Relaxed structures from a DFT study of interstitial N in NbO2 (I41/a)

They can include metastable forms and reference structures, such as a clean host or a free molecule. Learned potentials proposed many of the starting structures, and made any amorphous part.

A periodic cell (1 N, 32 Nb and 64 O atoms, net moment 1 μB), relaxed in DD-RSH-CAM with forces of up to 0.15 eV/Å left:
97
Lattice="-6.8629 -6.8629 -2.9952 -6.8629 6.8629 -2.9952 0 0 -11.981" pbc="T T T"
O -11.945 0.257 -16.389
O -9.817 1.584 -15.184
O -7.202 1.738 -15.055
O -7.035 -5.123 -14.945
O -10.625 -1.712 -14.944
Nb -8.707 -1.68 -14.78
Nb -5.145 -1.557 -13.658
Nb -5.139 4.997 -13.604
O -8.641 -0.127 -13.481
O -5.187 0.333 -13.525
O -5.174 3.103 -13.519
O -8.443 3.797 -13.509
O -5.18 -3.62 -13.371
O -8.578 -3.189 -13.427
O -12.047 0.385 -13.373
Nb -9.024 2.011 -13.439
Nb -12.008 -1.612 -13.278
Nb -1.837 -1.689 -12.172
Nb -8.423 -1.637 -12.153
O -7.202 -5.305 -12.134
Nb -5.117 -5.079 -12.045
O -6.519 -1.692 -11.98
O -3.744 -1.717 -12.015
O -7.258 1.748 -11.992
O -3.274 1.732 -11.997
O -6.484 5.178 -11.957
O -10.497 -1.614 -11.921
O -9.938 1.64 -11.768
Nb -5.346 1.679 -11.807
Nb -8.425 5.199 -11.801
Nb -1.735 1.559 -10.653
Nb -8.176 -4.856 -10.519
N -4.046 -4.004 -10.538
O -6.254 -3.938 -10.515
O -8.663 -3.026 -10.494
O -8.511 -0.313 -10.454
O -1.745 -0.338 -10.5
O -5.118 0.136 -10.47
O -12.035 0.479 -10.458
O -5.143 3.222 -10.476
O -8.502 3.66 -10.498
Nb -5.119 -2.104 -10.365
Nb -8.528 1.59 -10.251
Nb -4.939 1.641 -9.171
Nb -5.136 -4.867 -9.045
O -6.672 -1.746 -8.963
O -3.568 -1.745 -9.001
O -10.624 -1.607 -8.979
O -2.999 1.756 -8.966
O -10.04 1.724 -8.949
O -6.973 1.734 -8.92
O -6.641 5.201 -8.888
O -7.325 -5.192 -8.837
Nb -8.683 -1.669 -8.811
Nb -5.112 -1.7 -7.705
Nb -8.52 1.886 -7.66
Nb -5.117 4.974 -7.603
O -8.671 -3.239 -7.478
O -1.626 -0.16 -7.486
O -5.06 0.243 -7.53
O -11.996 0.375 -7.468
O -5.066 3.126 -7.479
O -8.53 3.788 -7.456
O -5.164 -3.799 -7.373
O -8.544 -0.176 -7.408
Nb -11.987 -1.657 -7.285
Nb -8.408 -1.73 -6.157
Nb -1.831 -1.679 -6.169
O -2.979 1.744 -6.217
Nb -5.371 -5.268 -5.976
O -7.259 -5.149 -5.975
O -6.503 -1.795 -6.046
O -3.735 -1.775 -6.028
O -7.086 1.715 -6.007
O -6.496 5.237 -6.004
O -10.483 -1.667 -5.931
O -9.899 1.742 -5.949
Nb -11.822 1.739 -5.755
Nb -4.957 1.672 -5.817
Nb -8.425 5.168 -5.817
O -5.14 0.087 -4.561
Nb -8.306 1.531 -4.551
O -5.101 3.294 -4.573
O -5.129 -3.819 -4.52
O -8.587 -3.079 -4.5
O -8.473 -0.365 -4.518
O -1.826 -0.29 -4.47
Nb -2.083 1.584 -4.493
O -8.517 3.652 -4.51
Nb -8.584 -4.973 -4.252
Nb -5.136 -1.857 -4.331
Nb -5.032 1.702 -3.242
O -6.664 -1.773 -3.026
O -3.618 -1.753 -3.015
O -6.64 5.232 -2.943
O -3.11 1.724 -2.82
O -1.698 -0.164 -1.536

A periodic cell (1 N, 32 Nb and 64 O atoms, charge +2, net moment 1 μB), relaxed in DD-RSH-CAM with forces of up to 0.14 eV/Å left:
97
Lattice="-6.8629 -6.8629 -2.9952 -6.8629 6.8629 -2.9952 0 0 -11.981" pbc="T T T"
Nb -12.006 -1.468 -16.613
O -12.009 0.402 -16.473
O -10.686 -1.734 -14.962
Nb -8.747 -1.72 -14.985
O -10.086 1.714 -14.972
O -7.064 -5.059 -14.928
O -7.08 1.702 -14.945
Nb -5.156 -1.87 -13.722
Nb -8.651 -4.996 -13.555
Nb -8.578 1.571 -13.632
O -12.013 0.17 -13.457
O -5.147 0.264 -13.532
O -5.148 3.064 -13.476
O -8.582 3.712 -13.506
O -8.623 -3.048 -13.368
O -8.605 -0.331 -13.413
O -5.145 -3.793 -13.272
Nb -8.502 5.16 -12.273
Nb -5.209 1.652 -12.247
Nb -1.894 -1.7 -12.096
Nb -11.814 1.694 -12.119
O -7.233 -5.159 -11.971
O -10.633 -1.683 -11.964
O -6.561 -1.67 -11.999
O -3.768 -1.657 -11.955
O -3.184 1.527 -11.988
O -9.891 1.73 -11.965
O -7.165 1.727 -11.984
O -6.567 5.099 -11.978
Nb -8.437 -1.711 -11.764
Nb -5.308 -5.157 -11.711
O -8.918 3.849 -10.757
O -4.764 2.994 -10.738
O -8.562 -3.073 -10.473
O -8.576 -0.339 -10.501
O -1.669 -0.24 -10.503
O -11.908 0.319 -10.456
O -5.26 0.449 -10.487
O -5.152 -3.618 -10.448
Nb -5.184 -1.503 -10.3
Nb -8.443 1.97 -10.35
Nb -5.299 4.88 -10.336
N -6.874 3.409 -9.62
Nb -5.445 2.132 -9.098
Nb -8.404 4.776 -9.076
O -7.106 -5.171 -9.015
O -10.63 -1.724 -8.995
O -3.644 -1.542 -9.015
O -9.949 1.655 -9.001
O -3.069 1.796 -8.971
O -6.634 -1.71 -8.949
Nb -8.679 -1.729 -8.781
O -7.246 1.201 -8.848
O -6.516 5.594 -8.799
Nb -5.067 -1.475 -7.576
Nb -8.611 1.811 -7.585
Nb -5.123 5.026 -7.556
O -5.149 -3.832 -7.485
O -8.615 -3.268 -7.473
O -1.652 -0.447 -7.498
O -11.996 0.413 -7.487
O -5.158 0.372 -7.487
O -8.716 -0.243 -7.409
Nb -1.762 1.47 -7.392
O -5.215 3.064 -7.36
O -8.492 3.806 -7.367
Nb -12.005 -1.52 -7.298
Nb -5.311 -5.19 -6.186
Nb -8.396 -1.762 -6.167
O -3.246 1.674 -6.075
O -7.181 -5.198 -6.015
O -3.663 -1.839 -6.019
O -6.499 -1.736 -5.977
O -7.217 1.696 -6.001
O -10.006 1.825 -5.993
O -6.478 5.201 -5.999
O -10.529 -1.722 -5.929
Nb -5.275 1.69 -5.777
Nb -8.458 5.191 -5.793
O -5.103 -3.845 -4.689
Nb -1.729 1.484 -4.705
O -8.618 -3.129 -4.583
O -8.6 -0.309 -4.56
O -1.711 -0.409 -4.505
O -5.156 0.173 -4.474
O -5.161 3.235 -4.505
O -8.519 3.674 -4.519
Nb -8.558 -5.026 -4.308
Nb -5.087 -1.874 -4.31
Nb -8.581 1.591 -4.315
Nb -4.955 1.71 -3.181
Nb -5.054 -4.802 -2.965
O -6.731 -1.785 -3.01
O -3.531 -1.722 -3.014
O -3.08 1.673 -2.97
O -6.635 5.16 -2.946
O -1.615 -0.196 -1.509

A periodic cell (1 N, 32 Nb and 64 O atoms, charge +1), relaxed in r2SCAN with forces of up to 0.25 eV/Å left:
97
Lattice="-6.8629 -6.8629 -2.9952 -6.8629 6.8629 -2.9952 0 0 -11.981" pbc="T T T"
O -11.916 0.237 -16.38
O -9.835 1.569 -15.194
O -7.003 -5.12 -14.965
O -10.634 -1.723 -14.952
Nb -11.949 1.768 -15.007
O -7.212 1.762 -14.968
Nb -8.693 -1.688 -14.796
Nb -5.139 -1.574 -13.655
Nb -5.135 4.994 -13.581
O -8.607 -0.107 -13.501
O -5.21 0.343 -13.514
O -5.212 3.075 -13.473
O -8.408 3.843 -13.503
O -8.562 -3.217 -13.384
O -12.052 0.366 -13.398
Nb -8.974 1.994 -13.432
O -5.176 -3.609 -13.342
Nb -11.999 -1.65 -13.282
O -7.159 -5.363 -12.151
Nb -1.813 -1.668 -12.157
Nb -8.425 -1.628 -12.139
O -6.48 -1.689 -11.959
O -3.767 -1.693 -11.993
O -7.313 1.743 -12.044
O -3.312 1.733 -11.999
O -6.48 5.227 -11.954
O -10.465 -1.583 -11.916
O -9.975 1.555 -11.771
Nb -5.365 1.642 -11.815
Nb -8.422 5.215 -11.834
Nb -1.731 1.591 -10.653
O -8.547 3.644 -10.557
Nb -8.189 -4.881 -10.529
O -6.274 -3.905 -10.52
N -4.014 -3.948 -10.5
O -8.69 -2.998 -10.479
O -8.477 -0.319 -10.478
O -1.79 -0.34 -10.48
O -5.115 0.077 -10.47
O -12.038 0.411 -10.51
O -5.158 3.221 -10.514
Nb -5.108 -2.152 -10.437
Nb -8.547 1.611 -10.263
Nb -4.939 1.626 -9.155
Nb -5.156 -4.923 -9.041
O -6.605 -1.658 -8.982
O -3.629 -1.66 -8.993
O -10.62 -1.536 -8.968
O -10.093 1.713 -8.957
O -6.955 1.75 -8.916
O -2.98 1.755 -8.929
O -6.654 5.182 -8.874
O -7.284 -5.231 -8.814
Nb -8.67 -1.654 -8.842
Nb -8.528 1.888 -7.664
Nb -5.11 -1.711 -7.645
Nb -5.1 5 -7.584
O -8.627 -3.245 -7.515
O -1.654 -0.132 -7.479
O -5.068 0.25 -7.49
O -5.043 3.113 -7.477
O -5.165 -3.801 -7.368
O -8.518 -0.154 -7.393
O -11.979 0.366 -7.436
O -8.526 3.816 -7.447
Nb -11.993 -1.657 -7.282
Nb -1.808 -1.682 -6.158
O -2.986 1.747 -6.234
Nb -8.418 -1.725 -6.148
O -7.063 1.741 -6.073
Nb -5.373 -5.303 -5.98
O -7.293 -5.147 -5.999
O -6.477 -1.829 -6.032
O -3.753 -1.812 -6.02
O -9.88 1.751 -5.967
O -6.466 5.29 -6.009
O -10.462 -1.677 -5.916
Nb -11.828 1.74 -5.758
Nb -4.973 1.668 -5.849
Nb -8.414 5.173 -5.832
O -5.174 0.082 -4.571
Nb -8.28 1.562 -4.573
O -5.125 3.298 -4.616
O -5.119 -3.855 -4.539
O -8.605 -3.054 -4.52
O -8.463 -0.365 -4.503
O -1.818 -0.318 -4.486
Nb -2.086 1.593 -4.475
O -8.531 3.632 -4.486
Nb -8.601 -4.972 -4.251
Nb -5.127 -1.882 -4.339
Nb -5.093 1.707 -3.21
O -6.677 -1.824 -3.045
O -3.592 -1.758 -3.027
O -6.658 5.287 -2.907
O -3.153 1.747 -2.794
O -1.72 -0.137 -1.564

A periodic cell (1 N, 32 Nb and 64 O atoms, charge -3), relaxed in r2SCAN with forces of up to 0.18 eV/Å left:
97
Lattice="-6.8629 -6.8629 -2.9952 -6.8629 6.8629 -2.9952 0 0 -11.981" pbc="T T T"
O -11.902 0.153 -16.439
O -6.971 -5.109 -14.989
Nb -8.722 -2.097 -14.96
O -10.637 -1.807 -14.951
O -9.913 1.642 -14.987
O -7.209 1.705 -14.732
Nb -8.574 -5.079 -13.651
O -8.376 -0.471 -13.721
Nb -5.188 -1.625 -13.641
Nb -5.148 4.974 -13.647
O -11.992 0.309 -13.524
O -5.184 0.299 -13.477
O -8.466 3.803 -13.507
O -5.026 -3.646 -13.411
Nb -8.794 1.776 -13.386
O -5.198 3.057 -13.441
Nb -12.071 -1.64 -13.312
O -8.581 -3.036 -13.229
Nb -5.234 -5.192 -12.15
Nb -1.867 -1.728 -12.087
O -7.144 -5.106 -12.009
O -10.524 -1.887 -11.987
O -6.562 -1.67 -11.98
O -3.812 -1.71 -11.972
Nb -8.601 -1.291 -11.967
N -9.729 0.545 -11.988
O -7.26 1.613 -12.02
O -3.339 1.69 -12.012
O -6.52 5.241 -12.025
Nb -11.592 1.623 -11.857
O -9.932 2.766 -11.921
Nb -8.478 5.205 -11.877
Nb -5.275 1.656 -11.807
O -5.27 3.23 -10.555
O -5.083 -3.857 -10.529
O -8.558 -2.986 -10.529
O -1.704 -0.247 -10.537
O -5.227 0.151 -10.451
Nb -8.695 1.733 -10.471
Nb -5.206 -1.914 -10.379
O -11.998 0.116 -10.42
O -8.346 3.727 -10.419
Nb -8.506 -4.925 -10.298
O -8.313 -0.324 -10.247
O -3.631 -1.571 -9.137
Nb -5.032 1.696 -9.111
O -6.939 -5.156 -8.967
O -6.666 -1.87 -8.982
O -10.629 -1.755 -9.022
O -10.136 1.672 -8.975
O -7.105 1.758 -9.005
O -3.115 1.782 -8.957
O -6.71 5.196 -8.889
Nb -8.707 -1.723 -8.803
Nb -5.094 -1.652 -7.692
Nb -8.602 1.918 -7.728
O -1.693 -0.079 -7.597
Nb -5.168 4.956 -7.635
O -8.61 -0.149 -7.505
O -11.973 0.336 -7.529
O -5.182 0.298 -7.472
O -8.604 3.824 -7.483
O -5.159 -3.647 -7.444
O -8.551 -3.255 -7.403
O -5.197 3.03 -7.425
Nb -11.975 -1.618 -7.313
Nb -5.323 -5.191 -6.192
Nb -8.389 -1.671 -6.189
Nb -1.84 -1.585 -6.179
O -7.242 1.677 -6.175
O -3.75 -1.775 -6.006
O -6.47 -1.736 -5.986
O -3.226 1.739 -6.001
O -6.514 5.144 -5.996
O -7.232 -5.182 -5.933
O -10.441 -1.7 -5.93
Nb -11.818 1.684 -5.867
O -9.86 1.706 -5.949
Nb -5.276 1.658 -5.777
Nb -8.442 5.136 -5.784
O -8.591 -3.08 -4.694
O -5.065 -3.864 -4.564
Nb -1.69 1.601 -4.649
O -5.176 3.279 -4.554
O -8.505 -0.397 -4.461
O -5.104 0.063 -4.523
Nb -8.243 1.525 -4.457
O -1.736 -0.334 -4.437
O -8.529 3.562 -4.439
Nb -8.61 -5.03 -4.288
Nb -5.115 -1.908 -4.33
Nb -5.165 1.684 -3.163
O -6.674 -1.947 -3.047
O -3.597 -1.776 -3.001
O -3.175 1.711 -3.004
O -6.661 5.21 -2.99
O -1.717 -0.192 -1.468

A periodic cell (32 Nb and 64 O atoms), relaxed in DD-RSH-CAM with forces of up to 0.11 eV/Å left:
96
Lattice="-6.8629 -6.8629 -2.9952 -6.8629 6.8629 -2.9952 0 0 -11.981" pbc="T T T"
Nb -11.998 -1.725 -16.652
O -12.003 0.288 -16.236
O -7.053 -5.231 -14.966
O -10.598 -1.706 -14.952
O -10.081 1.705 -14.954
O -7.038 1.715 -14.921
Nb -8.711 -1.731 -14.791
Nb -5.129 -1.565 -13.639
Nb -8.567 1.851 -13.64
O -5.151 -3.84 -13.486
O -5.145 0.3 -13.51
O -12.017 0.356 -13.471
O -5.143 3.149 -13.492
O -8.589 3.758 -13.46
O -8.588 -3.266 -13.423
O -8.551 -0.208 -13.435
Nb -12.008 -1.564 -13.283
Nb -1.831 -1.74 -12.166
Nb -8.433 -1.732 -12.139
O -3.245 1.71 -12.051
O -7.214 -5.156 -11.978
Nb -5.318 -5.034 -12.026
O -6.504 -1.769 -11.991
O -3.781 -1.765 -11.99
O -9.954 1.708 -11.976
O -7.181 1.714 -11.992
O -6.535 5.17 -11.966
O -10.484 -1.707 -11.933
Nb -5.279 1.784 -11.852
Nb -11.853 1.716 -11.812
Nb -8.423 5.139 -11.82
Nb -1.741 1.563 -10.67
O -5.153 0.209 -10.566
O -5.148 -3.778 -10.502
O -8.582 -3.105 -10.489
O -8.554 -0.329 -10.494
O -1.766 -0.334 -10.468
O -12.014 0.209 -10.458
O -5.154 3.279 -10.528
O -8.561 3.61 -10.524
Nb -8.59 -5.014 -10.305
Nb -5.137 -1.753 -10.316
Nb -8.566 1.569 -10.305
Nb -5.011 1.736 -9.171
O -7.057 -5.143 -9.022
O -10.607 -1.704 -8.977
O -6.663 -1.729 -9.034
O -3.638 -1.733 -9.013
O -10.09 1.726 -8.971
O -3.125 1.712 -8.971
O -7.04 1.724 -8.938
O -6.674 5.145 -8.938
Nb -8.718 -1.725 -8.803
Nb -5.153 -1.543 -7.653
Nb -8.574 1.841 -7.655
O -12 0.373 -7.641
Nb -5.147 5.003 -7.629
O -5.14 -3.597 -7.499
O -8.546 -3.254 -7.463
O -1.725 -0.198 -7.523
O -5.141 0.348 -7.485
O -5.139 3.102 -7.492
O -8.582 3.75 -7.481
O -8.544 -0.199 -7.448
Nb -11.999 -1.573 -7.253
Nb -5.298 -5.117 -6.204
Nb -8.438 -1.73 -6.153
Nb -1.86 -1.725 -6.17
O -7.204 -5.151 -5.996
O -6.495 -1.727 -5.968
O -3.763 -1.728 -5.982
Nb -11.864 1.418 -5.959
O -9.983 1.625 -5.974
O -7.192 1.717 -5.998
O -3.245 1.728 -6.017
O -6.523 5.151 -5.983
O -10.413 -1.725 -5.935
Nb -5.292 1.72 -5.796
Nb -8.423 5.126 -5.827
Nb -1.717 1.561 -4.663
O -5.135 -3.831 -4.454
O -8.542 -3.116 -4.478
O -8.537 -0.346 -4.468
O -1.721 -0.34 -4.492
O -5.137 0.192 -4.479
O -5.142 3.262 -4.482
O -8.575 3.595 -4.543
Nb -8.566 -5.018 -4.335
Nb -5.147 -1.907 -4.322
Nb -8.559 1.557 -4.296
Nb -4.994 1.739 -3.163
O -6.652 -1.785 -3.003
O -3.626 -1.771 -3.02
O -3.08 1.712 -2.982
O -6.722 5.164 -2.945
O -1.725 -0.213 -1.542
